ordered In1.5Ga0.5O3 in #206
functional: HSE
total magnetic moment per atom: 0.0 μB per atom

Ga3SiCN3 in #6
functional: r2SCAN with the gap of HSE06, with independent particles
largest principal refractive index at 1550 nm: 2.31

CaV3O5 in #63
functional: r2SCAN+rVV10
G-modulus: 89 GPa
elastic modulus: 229 GPa

Mg2Si2SbP3 in C2, (40-1) surface
functional: r²SCAN
γ_surf: 0.8 J m⁻²

Fe3Ni2 in I4/mmm
functional: r²SCAN
total magnetic moment per atom: 2.0 μB per atom
experimental value: Fe0.6Ni0.4 (alloy, Fm-3m): saturation moment per atom 1.82 μB

Co in Im-3m, (110) surface
functional: r²SCAN
vacuum work function: 4.9 eV
experimental value: Co (P63/mmc): work function 5 eV (UPS)

Nb6GaC4 in #63
functional: r²SCAN
bulk modulus B: 239 GPa

In7AlP8 in F-43m
functional: r2SCAN+rVV10
calculated band gap: 1.4 eV

Sc5GeTe4 in #87
functional: r2SCAN+rVV10
density: 5.50 g/cm3
decomposition energy ΔE_d (compound minus competing phases): 24 meV per atom
cohesive energy: 4.81 eV atom⁻¹
total density of states (TDOS) at E_F: 0.61 per eV per atom

AgZnGaTe3 in P-4
functional: DD-r2SCANH with spin-orbit coupling
offset of the lowest direct gap above the band gap computed with DD-r²SCANH: 0.00 eV

SrMg3Ga2 in #191
functional: r²SCAN
spectral bandwidth of optical hyperbolicity: 0.00 eV
chroma C*: 4
L* value: 85
a*: 2
yellowness (b*): 4
plasma energy (minimum over polarisation directions): 5.07 eV

CrRu3 in #194
functional: GGA-PBEsol
G-modulus: 180 GPa
elastic modulus: 455 GPa